NiPtSi (P-62m): calculated and measured properties

Band gap. Calculations give 0.00 eV with r2SCAN, 0.00 eV with PBEsol and 0.00 eV with LDA. Experiment gives 0 eV (metallic, no gap).